Calculated properties

formula  space group  case  method  remark  result  experiment
Ga2In3AsSb4  Imm2, no. 44  -  r2SCAN+D4  -  volume per atom 31 Å³ per atom  -
AlGa3La3  P-1, no. 2  Sr at the La position (next to 4 Al and 7 Ga), 1-in-12 replacement  HISS  -  average DOS within approximately ±0.4 eV of the Fermi level 0.448 states/eV per atom  -
InScO  R-3m, no. 166  (10-11) facet, 11.8 Å slab  DFT-r2SCAN  -  surface energy 0.8 J m-2  -
InBi3Se6  P2_1/m, no. 11  -  DFT-HSE06  -  calculated widest band gap in the vicinity of the Fermi level 0.975 eV; calculated E_LUMO − E_HOMO 0.975 eV  Bi1.5In0.5Se3 (alloy, R-3m): band gap = 0.6 eV (film, optical)
PtIr2  P-3m1, no. 164  -  DFT-HSE06  doubtful: it includes the strain energy of another functional's geometry  formation enthalpy 0.1 eV atom⁻¹  -
Ni3Ti5  P4/mmm, no. 123  -  DFT-PBEsol  -  incompressibility 155 GPa  -
Ge2SeTe  R3m  neutral Te vacancy, 28-atom cell  DFT-HSE06  -  calculated widest band gap in the vicinity of the Fermi level 0.216 eV; calculated E_LUMO − E_HOMO 0.216 eV  -
Y4Sb3Bi  I4/mmm, no. 139  -  MACE-MPA-0 (machine-learned potential)  -  volume per atom 31 Å³ per atom  -